Crystal  Space group  Case  Method  Remark  Result  observed
Cu1 O2 Sn1  #99  -  PBE+D3(BJ)  -  volume 15.1 A^3/atom  -
In1 O6 Pb2 V1  #123  at 4 GPa  PET-OMat-S (machine-learned potential)  -  volume 13.2 A^3/atom  -
ordered Hf0.25Zr0.75O2  #71  -  HSE06  -  calculated band gap 5.22 eV  -
Ru3 Si2 Y1  #191  -  PBEsol  -  crystallographic density Dx 7.891 g cm⁻³; average nearest-neighbor distance 2.531 angstrom; cell parameter a 5.492 angstrom; unit cell dimension c 3.611 angstrom; mean distance between the yttrium site and the 20 closest atoms 3.284 angstrom  -
wurtzite InN  P63mc  -  PBE0  -  calculated minimum vertical band gap 1.354 eV  band gap = 0.7 eV (photoluminescence)
BaMnSb2  I4/mmm  -  PBE  not the ground state  cell parameter a 4.479 angstrom; unit cell dimension c 24.59 angstrom; crystallographic density Dx 5.868 g cm⁻³; average nearest-neighbor distance 3.065 angstrom  a = 4.53, c = 24.34 Å (diffraction)
Hf3ZrSe8  Amm2  -  PBEsol  -  volume 23.0 A^3/atom  -
CsI  Pm-3m  on the lattice of CsBr  AM05  without LO-TO splitting  ω_max(Γ) 79 cm⁻¹  unstrained CsI (Pm-3m): highest zone-centre phonon = 63.7 cm⁻¹ (give or take 1.7)
SrPbGe2O6  P4/mmm  -  PBEsol  -  volume 11.2 A^3/atom  -
Ge1 Hf1 O8 Zr2  #8  -  PBEsol  -  calculated band gap 3.52 eV  -
As2 Co1 Na2 Ni1  #115  -  PET-OMat-S (machine-learned potential)  -  volume 18.1 A^3/atom  -
Ag1 Y1  #63  -  PBE  -  DOS near EF (about ±0.2 eV) 0.888 states/eV per atom; average Fermi velocity 3.308 10⁵ m/s  -
Li4AsH  I41/a  -2.25% uniaxial strain along [001]  PBEsol  -  harmonic average of the effective mass of holes over crystal directions 1.010 mₑ; strain energy per atom 1.435 meV atom⁻¹; applied uniaxial stress (σ > 0 for tension) -1.375 GPa  -
ordered Sn0.5Ge0.5  #186  -  PET-OMat-S (machine-learned potential)  -  lowest zone-center optical phonon frequency (negative if imaginary) 30.35 cm⁻¹  -
Ni4SiGeO8  F-43m  -  PBE  -  highest spin magnetic moment among all atomic sites 1.567 μ_B; harmonic average of the effective mass of holes over crystal directions 1.615 mₑ  -
Co1 Ir2 Ni5 Si8  #6  +2% uniaxial strain along [010]  PBE  -  DOS near EF (about ±0.4 eV) 0.318 states/eV per atom; strain energy per atom 1.476 meV atom⁻¹; applied uniaxial stress (σ > 0 for tension) 1.713 GPa  -